formula; symmetry; theory; remark; bulk modulus B [GPa]; experiment
Nb2V3Rh; P63/mmc; PET-OMat-S (machine-learned potential); -; 186; -
ordered PuAs0.25P0.75; Pm-3m; DFT-PBEsol; -; 88; -
Rh5Co8Ni3; P3m1; SevenNet-l3i5 (machine-learned potential); -; 222; -
BaCaAuO2Cl; P2/m; SevenNet-0 (machine-learned potential); -; 51; -
ordered Na0.75Li0.25TiIrSn; P-43m; DFT-PBEsol; -; 143; -
AgFeRh4AlGa; I-4m2; DFT-PBEsol; -; 209; -
GaAl2PSb2; Imm2; PET-OMAD-S+D3(BJ) (machine-learned potential); -; 63; -
NbSe (niobium monoselenide); P-6m2; DFT-r2SCAN; -; 158; -
Cr2Fe; Fmmm; DFT-PBEsol; -; 260; -
ordered LiBa0.5Sr0.25Ca0.25Bi; C2/m; PET-OMat-S (machine-learned potential); -; 28; -
Y5PdCu4; P4/mmm; PET-OMAD-S (machine-learned potential); -; 76; -
Ti5Rh4Pd; P4/mmm; DFT-PBEsol; -; 199; -
Ir2CoPtGe4Si4; P2/m; PET-OMat-S (machine-learned potential); -; 141; -
Mg3Au2In; Pmc21; PET-MAD-S 1.6 (machine-learned potential); -; 65; -
Sc2Cr2CSi2; C2/m; DFT-r2SCAN; -; 156; -
zinc-blende magnesium selenide; F-43m; PET-OMat-S (machine-learned potential); -; 45; MgSe (Fm-3m): bulk modulus 62.8 GPa (powder, energy-dispersive X-ray diffraction under pressure)
In5GaP2Sb4; Cm; PET-MAD-S 1.6 (machine-learned potential); -; 49; -
MnPd3Al4; P4/mmm; DFT-r2SCAN; doubtful; 142; -
Zr7TaC4N4; Pm; MACE-MPA-0 (machine-learned potential); -; 237; -
MgYAu2; P4/mmm; DFT-HSE06; -; 81; -
Ca3InO; Pm-3m; DFT-PBEsol; -; 53; -
Co3AuSn2; P-3m1; MACE-MPA-0 (machine-learned potential); -; 148; -
Y4PdAg2Ga; R-3m; PET-OMAD-S (machine-learned potential); -; 77; -
FeTaNbS6; P1; r2SCAN+D3(BJ); -; 52; -
Ag8As; I4/mmm; MACE-MPA-0 (machine-learned potential); -; 82; -
Ni3RhAl8; Pm-3m; DFT-r2SCAN; -; 125; -
La3ScCo4Ge2Si2; I4mm; DFT-PBEsol; doubtful: it relaxed to a cell whose proportions differ from the given one's by over 8%; 70; -
AgCuGa2Te3Se; P1; DFT-HSE06; -; 50; -
Zr4CoPt; P4/mcc; EAM (force field); -; 130; -
Ba2RuAlO6; Fm-3m; DFT-PBEsol; not the ground state; 172; -
Sc3HfO6; P21/m; MACE-MPA-0 (machine-learned potential); -; 169; -
MgTi4InN2; P-6m2; DFT-PBEsol; -; 127; -